Computed values

1. monoclinic VAlTe2O8 (P21/c): BEEF-vdW a-axis lattice constant 8.419 Å, unit-cell edge length b 4.898 Å, unit cell dimension c 17.930 Å, β 112.31 ° [experiment: a = 7.935 Å (298 K, X-ray diffraction, on the paper's own axes)]
2. monoclinic Bi7O5F11 (C2): optB86b-vdW a-axis lattice constant 13.519 Å, unit-cell edge length b 5.546 Å, unit cell dimension c 9.219 Å, β 95.81 ° [experiment: a = 13.524, b = 5.529, c = 9.189 Å (293 K, powder X-ray diffraction, on the paper's own axes)]
3. B2 rhodium aluminide (Pm-3m): r²SCAN-L a-axis lattice constant 2.989 Å [experiment: a = 2.981 Å (B2)]
4. monazite-type strontium selenate: PBEsol a-axis lattice constant 6.851 Å, unit-cell edge length b 7.352 Å, unit cell dimension c 8.631 Å, β 126.76 ° [experiment: b = 7.34 Å (single crystal, single-crystal X-ray diffraction, on the paper's own axes)]
5. FeSi2 (Cmce): PBEsol a-axis lattice constant 9.783 Å, unit-cell edge length b 7.708 Å, unit cell dimension c 7.745 Å [experiment: a = 9.877, b = 7.8, c = 7.832 Å (300 K, neutron powder diffraction, on the paper's own axes)]
6. pyrite-type manganese disulfide: LDA a-axis lattice constant 5.392 Å [experiment: a = 6.1 Å (cubic)]
7. orthorhombic Ni4B3: rev-vdW-DF2 a-axis lattice constant 11.917 Å, unit-cell edge length b 2.993 Å, unit cell dimension c 6.553 Å [experiment: a = 11.954, b = 2.982, c = 6.568 Å (diffraction, on the paper's own axes)]
8. triclinic ruthenium tetraphosphide: PBEsol a-axis lattice constant 4.696 Å, unit-cell edge length b 7.129 Å, unit cell dimension c 7.507 Å, α 111.22 °, β 90.35 °, γ 100.41 ° [experiment: a = 4.713 Å (diffraction, on the paper's own axes)]
9. Heusler GaTiNi2: LAK a-axis lattice constant 5.925 Å [experiment: a = 5.88 Å (diffraction)]
10. ferroelectric LiTaO3 (R3c): PBE0 a-axis lattice constant 5.137 Å, unit cell dimension c 13.787 Å [experiment: a = 5.153, c = 13.767 Å (powder XRD)]
11. orthorhombic bixbyite manganese(III) oxide: PBE+D3 (remark: D3 may have made this false) a-axis lattice constant 9.412 Å, unit-cell edge length b 9.446 Å, unit cell dimension c 9.381 Å [experiment: a = 9.412, b = 9.418, c = 9.423 Å (diffraction, on the paper's own axes)]
12. α-titanium silicon carbide: vdW-DF2 a-axis lattice constant 3.138 Å, unit cell dimension c 17.906 Å [experiment: a = 3.066 Å (powder, X-ray diffraction)]
13. monoclinic strontium magnesium fluoride (SrMgF4) (P21): HSE06 a-axis lattice constant 7.565 Å, unit-cell edge length b 16.932 Å, unit cell dimension c 7.824 Å, β 104.97 °
14. orthorhombic antimony tetroxide (SbO2) (Pna21): HSE06+D3 a-axis lattice constant 5.399 Å, unit-cell edge length b 4.781 Å, unit cell dimension c 11.712 Å [experiment: a = 5.444, b = 4.809, c = 11.769 Å (cervantite (orthorhombic), 300 K, powder XRD full-profile refinement, on the paper's own axes)]
15. HoPO4 (I41/amd): LDA a-axis lattice constant 6.776 Å, unit cell dimension c 5.930 Å [experiment: a = 6.877, c = 6.018 Å (xenotime, single crystal, single-crystal X-ray diffraction)]
16. zinc blende cadmium sulfide (F-43m): rev-vdW-DF2 a-axis lattice constant 5.879 Å [experiment: a = 5.82 Å (zincblende, synthetic)]
17. monoclinic tetrahydroxydiboron (H4B2O4) (P21/c): LAK a-axis lattice constant 7.319 Å, unit-cell edge length b 7.677 Å, unit cell dimension c 6.783 Å, β 113.84 °
18. monoclinic TaPt3 intermetallic (P21/m): revPBE+D3 a-axis lattice constant 4.856 Å, unit-cell edge length b 5.521 Å, unit cell dimension c 9.248 Å, β 100.64 °
19. hexagonal Ga3Pr3Ge2O10S3 (P-62c): r²SCAN+D3 a-axis lattice constant 10.062 Å, unit cell dimension c 7.390 Å
20. orthorhombic rubidium titanyl phosphate (RbTiO(PO4)) (Pna21): r²SCAN0 a-axis lattice constant 12.898 Å, unit-cell edge length b 6.483 Å, unit cell dimension c 10.479 Å [experiment: a = 12.963, b = 6.503, c = 10.562 Å (293 K, diffraction, on the paper's own axes)]
21. tetragonal lanthanum oxychloride: HSE06+D3 a-axis lattice constant 4.068 Å, unit cell dimension c 6.807 Å [experiment: a = 4.119, c = 6.883 Å (298 K)]
22. rock salt calcium oxide: rVV10 a-axis lattice constant 4.822 Å [experiment: a = 4.812 Å (NaCl type)]
23. Heusler TiRu2Si: LAK a-axis lattice constant 6.014 Å [experiment: a = 5.96 Å (L2_1, powder, XRD Rietveld refinement)]
24. orthorhombic LaNi intermetallic (Cmcm): PBE a-axis lattice constant 3.862 Å, unit-cell edge length b 10.899 Å, unit cell dimension c 4.386 Å [experiment: a = 3.907, b = 10.81, c = 4.396 Å (on the paper's own axes)]